According to DFT-r2SCAN, a (001) slab of MoPt2-type VNi2 (slab thickness = 3.8 Å) has a density of states within about 0.2 eV of the Fermi energy of 1.860 states/eV per atom. At the DFT-PBEsol level, Sn_As in BaCu2PAs (I4mm) (1 out of 5) shows a lattice constant a of 4.124 angstrom, a unit-cell edge length c of 11.52 angstrom, an average nearest-neighbor distance at the 4-coordinate dopant site of 2.614 angstrom and a ΔV_atom/V_atom of 1.404 %. At the DFT-r2SCAN level, GaB3P4 (P-43m) shows an electron effective mass m* of 0.26 mₑ. At the DFT-r2SCAN level, perovskite KMgF3 (Pm-3m) shows a volume per atom of 12.5 Å³ per atom. Measurements on KMgF3 (Pm-3m) find a volume of 12.70 Å³/atom (diffraction). At the PBE+D3 level, a (001) slab of InGaAlN3 (P21) (slab thickness = 9.8 Å) shows an ionization potential of 6.02 eV. According to DFT-PBEsol, Ga substituting for Ge in HfTiSiGe (Pmmm) (25% Ga) has a density of states within about 0.4 eV of the Fermi energy of 0.561 states/eV per atom. At the PBE+D3(BJ) level, an isolated sheet of ordered Sn0.5Ge0.5Bi2Se4 (remark: doubtful: it includes the strain energy of another functional's geometry) shows a formation energy of -0.31 eV atom⁻¹. At the MACE-MPA-0 (machine-learned potential) level, neutral V_N (next to 4 Ga) in ordered Ga0.5Al0.5N (P3m1) (32 atoms per supercell, pure elements as reference) shows an E_f of 3.37 eV. According to DFT-PBEsol, a (100)-oriented film of AlCu (slab thickness of about 11 Å) (remark: doubtful) has a density of states within about 0.2 eV of the Fermi energy of 0.361 states/eV per atom. At the DFT-PBEsol level, ordered MgSn0.5Si0.5N2 (I-4) shows a calculated largest gap near E_F of 2.057 eV and a calculated HOMO-LUMO gap of 2.057 eV. According to MACE-MPA-0 (machine-learned potential), a (010) slab of ordered Cd0.25Zn0.75O (Cm) (slab thickness = 6.6 Å) has a surface energy per unit area of 0.75 J/m2. According to WC, the (11-20) surface of C3Si5 (R3m) (4.8 Å film) has a density of states within about 0.2 eV of the Fermi energy of 0.255 states/eV per atom. According to DFT-PBEsol, a (001) slab of pyrite-type rhodium ditelluride (slab thickness = 9.6 Å) has a density of states within about 0.2 eV of the Fermi energy of 0.492 states/eV per atom. At the DFT-PBEsol level, the (11-20) surface of LaLuCO (R3m) (7.1 Å film) shows a surface energy per unit area of 1.35 J/m2. At the PBE+U level, LiCuCl2 (P3m1) shows a volume per atom of 20.6 Å³ per atom. At the PBE+D3(BJ) level, In3Sb2P (I-4m2) shows a formation energy of -0.03 eV atom⁻¹. According to DFT-PBEsol, the (100) surface of HfTiO4 (Pmn21) (3.9 Å film) has a CBM depth below vacuum of 3.34 eV. According to DFT-PBEsol, a (001) slab of PdAg2 (Immm) (slab thickness = 8.6 Å) has a density of states at the Fermi energy of 0.283 states/eV per atom. At the DFT-PBEsol level, a neutral Cu-on-Sn antisite (site 4 of 6) in AuCuSn2 (P3m1) (36-atom cell, from the pure elements) (remark: doubtful) shows an E_f of 1.34 eV. At the r²SCAN+D3(BJ) level, an isolated sheet of Bi3SbSeTe5 (Cm) (3L) shows a calculated minimum direct energy gap of 0.467 eV. According to DFT (LDA), a (111)-oriented film of cobalt (Co) (approximately 10 Å thick, with Pd on the outermost Co sites) has a magnetic moment of 1.06 μB/atom. According to MACE-MPA-0+D3(BJ) (machine-learned potential), Bi4InSbTe9 (Cm) has a volume per atom of 32.9 Å³ per atom. At the DFT-PBE level, neutral H_i in YSi2TaO8 (I-4m2) (36 atoms per supercell, pure elements as reference) shows an E_f of 1.66 eV. According to DFT-PBEsol, a (0001) slab of ilmenite nickel titanate (slab thickness = 18.1 Å) has a surface energy per unit area of 1.49 J/m2.